Crystal; Space group; Case; measured; Functional; Atomic volume [Å³ per atom]
Co3 Fe1 Zn4; P4/mmm; -3% biaxial strain in the (001) plane; -; DFT (PBEsol); 11.5
ordered Mg0.5Zn0.5La2Ag; R-3m; +0.5% uniaxial strain along [0001]; -; HSE06 hybrid DFT; 28.9
F6 Mn1; R-3; -; -; r2SCAN+D3(BJ); 12.0
Ge1 Hf1 Se1 Te3; Cmc21; at 6 GPa; -; rev-vdW-DF2; 24.7
Al4 Hf1 Ir5; P4/mmm; -; -; OFR2; 14.1
Co1 Mn1 V6; Cmmm; at 2.5 GPa; -; HSE06 hybrid DFT; 11.9
VMo3B4; Cmc21; Cmc21 order with 50% unlike pairs; -; r2SCAN meta-GGA; 10.0
Ag1 C1 N1 Se1; Pnnm; +1.2% biaxial strain in the (010) plane; -; r2SCAN meta-GGA; 22.7
B2 In2 Ru3; Cmmm; -; -; r2SCAN meta-GGA; 13.1
Au1 Ba1 Zn1; Cmcm; -; -; DFT (PBEsol); 26.7
Pt1 S2 Sn1 Te2; Imm2; +2% uniaxial strain along [010]; -; r2SCAN meta-GGA; 26.9
Pt1 S2; R-3m; at 6 GPa; Pt1 S2 (P-3m1) at ambient pressure: volume 18.26 Å³/atom (diffraction); HSE06+D3; 19.4
Ge1 Nb2; I4/mmm; -; -; DFT-LDA; 16.3
Co1 Fe1 In1 Zr1; F-43m; -; -; DFT (PBEsol); 14.7
orthorhombic Cu2GeSe3; -; +2.25% uniaxial strain along [010]; unstrained Cu2GeSe3 (Cc): volume 21.48 Å³/atom (293 K, diffraction); DFT (PBEsol); 21.5
Bi1 Rh1 Te1; P213; at 3 GPa; -; DFT (PBEsol); 22.3
Pb2NaCuS2F2; P-4m2; -; -; SevenNet-0 (machine-learned potential); 18.6
N1 Nb1 Ru1; P4/nmm; -; -; AM05; 11.7
Cu3CS4; I-42m; -; -; r2SCAN+D3(BJ); 15.1
O4 Ta1 Y1; I41/a; at 20 GPa; O4 Ta1 Y1 (P2/c) at ambient pressure: volume 12.25 Å³/atom (diffraction); MACE-MPA-0 (machine-learned potential); 11.3
La2P4O8BrCl; I4/mmm; -; -; MACE-MPA-0 (machine-learned potential); 14.3
Ag1 Cu1 Pb1 Y1; F-43m; -; -; PET-OMat-S (machine-learned potential); 21.3
ordered Mg0.5Hg0.5Te; Aem2; -; -; HSE06 hybrid DFT; 34.5
Sb2 Se2 Te1; R-3m; -; Sb2 Se2 Te1 (R3m): volume 28.79 Å³/atom (diffraction); MACE-MPA-0+D3(BJ) (machine-learned potential); 27.9
Be4 Na1 Sb3; R-3m; -; -; SevenNet-l3i5 (machine-learned potential); 20.2
Cs2 O5 Sn2; C2/m; -; -; DFT (PBEsol); 19.8
As1 Br2 Pb4 Sb1; I-4m2; +3% biaxial strain in the (001) plane; -; WC; 33.3
As4 B5 N1; R3m; -; -; GFN1-xTB (tight binding); 11.8
Ag2UF6; P-62m; -; -; SevenNet-0 (machine-learned potential); 14.6
As2 P3 Te1 Y6; C2/m; -; -; optB88-vdW; 24.4
S2 Si1; C2; -; S2 Si1 (I-42d): volume 21.34 Å³/atom (diffraction); HSE06 hybrid DFT; 27.8
Li2SrSe2; P-3m1; -; -; r2SCAN meta-GGA; 23.4